{"compound": "TaTiCo6", "space_group": "Pmm2, No. 25", "method": "r2SCAN", "remark": "doubtful", "unit-cell edge length a [Å]": 4.172, "unit cell dimension b [Å]": 4.939, "unit-cell parameter c [Å]": 4.685, "D_calc [g/cm³]": 10.02, "⟨dNN⟩ [Å]": 2.424, "mean Co–neighbor distance (12 nearest neighbors) [Å]": 2.576}
{"compound": "Ta3Nb2C2N3", "space_group": "P3m1", "system": "Ru substituting for Ta (site 1 of 3), 1 in 12", "method": "r2SCAN", "unit-cell edge length a [Å]": 2.974, "unit-cell parameter c [Å]": 14.34, "avg. dopant–NN distance (6 neighbors) [Å]": 2.241, "ΔV/V (per-atom volumes) [%]": -0.700}
{"compound": "Hf2PtAl2", "space_group": "P4/mbm, No. 127", "method": "r2SCAN", "unit-cell edge length a [Å]": 6.433, "unit-cell parameter c [Å]": 4.283}
{"compound": "hübnerite (manganese(II) tungstate)", "method": "r2SCAN", "unit-cell edge length a [Å]": 4.787, "unit cell dimension b [Å]": 5.755, "unit-cell parameter c [Å]": 5.004, "expt.": "a = 4.824, b = 5.75, c = 4.99 Å (on the paper's own axes)"}
{"compound": "Pd5Au2Cu", "space_group": "I4/mmm, No. 139", "system": "Ag-for-Pd substitution (next to 4 Au and 8 Pd), substituted fraction x = 1/20", "method": "r2SCAN", "unit-cell edge length a [Å]": 5.527, "unit-cell parameter c [Å]": 7.990, "avg. dopant–NN distance (12 neighbors) [Å]": 2.795, "ΔV/V (per-atom volumes) [%]": 0.448}
{"compound": "Hf2TaMoSi2", "space_group": "Pmc21, No. 26", "system": "Zr-for-Ta substitution, substituted fraction x = 1/4", "method": "r2SCAN", "unit-cell edge length a [Å]": 3.550, "unit cell dimension b [Å]": 8.345, "unit-cell parameter c [Å]": 6.954, "avg. dopant–NN distance (6 neighbors) [Å]": 2.708, "ΔV/V (per-atom volumes) [%]": 1.291}
{"compound": "Ba2SrTi3O9", "space_group": "Cm, No. 8", "method": "PBEsol", "unit-cell edge length a [Å]": 5.612, "unit cell dimension b [Å]": 16.79, "unit-cell parameter c [Å]": 3.947}
{"compound": "TiTa3W2N6", "space_group": "P3m1, No. 156", "system": "P-for-N substitution (site 4 of 6), x_P = 16.7%", "method": "r2SCAN", "unit-cell edge length a [Å]": 2.961, "unit-cell parameter c [Å]": 17.59, "avg. dopant–NN distance (6 neighbors) [Å]": 2.420, "ΔV/V (per-atom volumes) [%]": 6.207}
{"compound": "Sr2Au4InSn3", "space_group": "C222", "system": "Pt substituting for Au (site 2 of 3), 1 in 12", "method": "r2SCAN", "unit-cell edge length a [Å]": 6.604, "unit cell dimension b [Å]": 6.590, "unit-cell parameter c [Å]": 11.40, "avg. dopant–NN distance (4 neighbors) [Å]": 2.666, "ΔV/V (per-atom volumes) [%]": -0.491}
{"compound": "CdZn3S3Se", "space_group": "Pma2", "system": "Cu substituting for Cd, 1 in 4", "method": "r2SCAN", "unit-cell edge length a [Å]": 7.832, "unit cell dimension b [Å]": 7.812, "unit-cell parameter c [Å]": 5.536, "avg. dopant–NN distance (4 neighbors) [Å]": 2.322, "ΔV/V (per-atom volumes) [%]": -2.408}
{"compound": "Heusler NbRu2Al", "system": "Pd-for-Al substitution, substituted fraction x = 1/8", "method": "r2SCAN", "unit-cell edge length a [Å]": 6.159, "avg. dopant–NN distance (8 neighbors) [Å]": 2.732, "ΔV/V (per-atom volumes) [%]": 0.244}
{"compound": "Rh5In6", "space_group": "Immm, No. 71", "system": "Pb-for-In substitution (12-fold site), x_Pb = 8.33%", "method": "r2SCAN", "unit-cell edge length a [Å]": 4.550, "unit cell dimension b [Å]": 6.285, "unit-cell parameter c [Å]": 13.68, "avg. dopant–NN distance (12 neighbors) [Å]": 3.003, "ΔV/V (per-atom volumes) [%]": 0.935}
{"compound": "CdSiP2", "space_group": "I-42d", "method": "HSE06", "unit-cell edge length a [Å]": 5.696, "unit-cell parameter c [Å]": 10.48, "expt.": "a = 5.678, c = 10.431 Å (chalcopyrite, 298 K)"}
{"compound": "ordered Cd0.5Hg0.5S", "space_group": "R3m, No. 160", "method": "r2SCAN", "unit-cell edge length a [Å]": 4.184, "unit-cell parameter c [Å]": 20.44}
{"compound": "Nb3B2", "space_group": "P4/mbm, No. 127", "system": "Pb-for-Nb substitution (12-fold site), x_Pb = 8.33%", "method": "r2SCAN", "unit-cell edge length a [Å]": 6.245, "unit-cell parameter c [Å]": 3.324, "avg. dopant–NN distance (12 neighbors) [Å]": 2.812, "ΔV/V (per-atom volumes) [%]": 2.119}
{"compound": "V2Pd3", "space_group": "I4/mmm", "method": "r2SCAN", "unit-cell edge length a [Å]": 2.692, "unit-cell parameter c [Å]": 19.42, "D_calc [g/cm³]": 9.939, "⟨dNN⟩ [Å]": 2.662, "shortest nearest-neighbor distance [Å]": 2.655}
{"compound": "Pb3S2Se", "space_group": "Cm, No. 8", "system": "Cl-for-Se substitution (site 2 of 2), substituted fraction x = 1/6", "method": "r2SCAN", "unit-cell edge length a [Å]": 16.82, "unit cell dimension b [Å]": 4.177, "unit-cell parameter c [Å]": 10.49, "avg. dopant–NN distance (6 neighbors) [Å]": 3.204, "ΔV/V (per-atom volumes) [%]": -0.763}
{"compound": "pyrite-type SiN2", "system": "Al-for-Si substitution, substituted fraction x = 1/8", "method": "r2SCAN", "unit-cell edge length a [Å]": 4.468, "avg. dopant–NN distance (6 neighbors) [Å]": 1.965, "ΔV/V (per-atom volumes) [%]": 1.863}
{"compound": "In3PSb2", "space_group": "P-3m1", "method": "r2SCAN", "unit-cell edge length a [Å]": 4.072, "unit-cell parameter c [Å]": 10.71}
{"compound": "In3Ga2AlAs6", "space_group": "C2", "system": "Cd substituting for In (site 1 of 2), 11.1% Cd", "method": "r2SCAN", "unit-cell edge length a [Å]": 13.24, "unit cell dimension b [Å]": 5.847, "unit-cell parameter c [Å]": 8.346, "avg. dopant–NN distance (4 neighbors) [Å]": 2.613, "ΔV/V (per-atom volumes) [%]": -0.214}
{"compound": "MoIrO6", "space_group": "P4/mnc, No. 128", "system": "Pt-for-Ir substitution, substituted fraction x = 1/4", "method": "PBEsol", "unit-cell edge length a [Å]": 5.315, "unit-cell parameter c [Å]": 7.521, "avg. dopant–NN distance (6 neighbors) [Å]": 1.914, "ΔV/V (per-atom volumes) [%]": 0.369}
{"compound": "Mg6Ag5Sn", "space_group": "C2/m", "method": "r2SCAN", "unit-cell edge length a [Å]": 8.296, "unit cell dimension b [Å]": 14.10, "unit-cell parameter c [Å]": 4.674}
{"compound": "H2I3", "space_group": "Fdd2, No. 43", "system": "S-for-I substitution (site 1 of 2), substituted fraction x = 1/18", "method": "rVV10", "unit-cell edge length a [Å]": 2.954, "unit cell dimension b [Å]": 24.50, "unit-cell parameter c [Å]": 16.90, "avg. dopant–NN distance (2 neighbors) [Å]": 2.584, "ΔV/V (per-atom volumes) [%]": -4.317}
{"compound": "PbTe", "space_group": "P63/mmc", "method": "r2SCAN", "unit-cell edge length a [Å]": 4.548, "unit-cell parameter c [Å]": 7.920, "D_calc [g/cm³]": 7.837, "⟨dNN⟩ [Å]": 3.289, "mean Pb–neighbor distance (6 nearest neighbors) [Å]": 3.289, "expt.": "PbTe (Fm-3m): density 8.2379 g/cm³ (single crystal, 303.2 K)"}
{"compound": "MgBi2F12", "space_group": "P-1, No. 2", "method": "HSE06+D3", "unit-cell edge length a [Å]": 5.164, "unit cell dimension b [Å]": 5.499, "unit-cell parameter c [Å]": 9.024, "D_calc [g/cm³]": 5.119, "⟨dNN⟩ [Å]": 1.977, "mean layer spacing [Å]": 8.600}
{"compound": "thortveitite-type Mn2P2O7", "space_group": "C2/m", "method": "r2SCAN", "remark": "not the ground state", "unit-cell edge length a [Å]": 6.636, "unit cell dimension b [Å]": 8.569, "unit-cell parameter c [Å]": 4.545, "expt.": "a = 6.62, b = 8.578, c = 4.538 Å (powder, 296 K, X-ray diffraction, on the paper's own axes)"}
{"compound": "CuTi2Sb3", "space_group": "P-4m2, No. 115", "system": "Sn-for-Sb substitution (5-fold site), substituted fraction x = 1/12", "method": "r2SCAN", "unit-cell edge length a [Å]": 3.793, "unit-cell parameter c [Å]": 8.254, "avg. dopant–NN distance (5 neighbors) [Å]": 2.909, "ΔV/V (per-atom volumes) [%]": 0.183}
{"compound": "Ta4Mo3", "space_group": "R-3m", "system": "Hf substituting for Ta (site 1 of 2), 1 in 16", "method": "r2SCAN", "unit-cell edge length a [Å]": 4.573, "unit-cell parameter c [Å]": 19.71, "avg. dopant–NN distance (14 neighbors) [Å]": 3.012, "ΔV/V (per-atom volumes) [%]": 0.625}
{"compound": "Fr2RbGaF6", "space_group": "Fm-3m, No. 225", "system": "Ge-for-Ga substitution, substituted fraction x = 1/4", "method": "HSE06", "unit-cell edge length a [Å]": 9.367, "avg. dopant–NN distance (6 neighbors) [Å]": 1.994, "ΔV/V (per-atom volumes) [%]": 1.415}
{"compound": "MnPtSe4", "space_group": "C2/m, No. 12", "system": "vanadium-for-Mn substitution, substituted fraction x = 1/6", "method": "r2SCAN+rVV10", "remark": "not the ground state", "unit-cell edge length a [Å]": 12.64, "unit cell dimension b [Å]": 3.656, "unit-cell parameter c [Å]": 6.328, "avg. dopant–NN distance (6 neighbors) [Å]": 2.537, "ΔV/V (per-atom volumes) [%]": 0.466}
{"compound": "chromium dioxide", "space_group": "Pnma, No. 62", "system": "S-for-O substitution (site 2 of 2), x_S = 12.5%", "method": "r2SCAN", "unit-cell edge length a [Å]": 9.459, "unit cell dimension b [Å]": 2.898, "unit-cell parameter c [Å]": 4.805, "avg. dopant–NN distance (3 neighbors) [Å]": 2.418, "ΔV/V (per-atom volumes) [%]": 5.452}
{"compound": "BaAgAl3", "space_group": "I4mm", "method": "r2SCAN", "unit-cell edge length a [Å]": 4.486, "unit-cell parameter c [Å]": 11.68}